Computed values

monoclinic ZrHfSiO$_{6}$ (No. 3), uniaxial strain ∥ [010]: +1.5% / CHGNet 0.3.0+D3(BJ) (machine-learned potential) / volume: 21 Å3/atom
trigonal KTlBr$_{2}$ (No. 164) / MACE-MPA-0 (machine-learned potential) / elastic stiffness constant C$_{44}$: 10.00 GPa / isotropic Poisson ratio (VRH): 0.365 / polycrystalline P-wave velocity: 2.550 km/s / transverse elastic wave velocity in the polycrystal: 1.176 km/s / elastic Debye temperature θ$_{D}$: 117.2 K
ZrSnSe$_{4}$, nanosheet, in-plane ε$_{xx}$ = ε$_{yy}$ = +1.5% / PET-OMat-S+D3(BJ) (machine-learned potential) / E$_{strained}$ − E$_{unstrained}$: 4.036 meV/atom / mean in-plane stress (σ$_{xx}$ + σ$_{yy}$)/2 (negative in compression): 0.997 N/m
SI (Aea2), on the lattice of SBr / r2SCAN+D3(BJ) / hole effective mass (harmonic mean over directions): 0.558 mₑ
cubic LiCoSc$_{2}$ (No. 225) / SevenNet-0 (machine-learned potential) / polycrystalline P-wave velocity: 4.890 km/s / transverse elastic wave velocity in the polycrystal: 2.069 km/s / elastic Debye temperature θ$_{D}$: 271.4 K
ZrWC2 (P4/mmm), on the lattice of ZrTaC2 / DFT (PBE) / calculated energy band gap: 0.0 eV
Ga4SiO8 (C2/m) / PBE0@PBE / calculated energy band gap: 5.2 eV
CrNbVN3 (P-62c) / DFT (PBE) / volume: 10 Å3/atom
monoclinic scandium orthoniobate (No. 4) / DFT (PBEsol) / calculated E$_{g}$ (direct): 2.735 eV [experimental value: ScNbO4 (monoclinic wolframite-type, P2/c): band gap 4.8 eV (powder, UV-vis diffuse reflectance)]
InAlP2 (P-4m2), -1% uniaxial strain along [001] / DFT (PBEsol) / low-frequency dielectric constant: 12
tetragonal hafnium germanate (No. 115) / revPBE / volume: 11 Å3/atom [experimental value: HfGeO4 (I41/a): volume 10.34 Å³/atom (diffraction)]
tetragonal Nb$_{2}$Se$_{5}$ (No. 139), at 6 GPa / AM05 / volume: 25 Å3/atom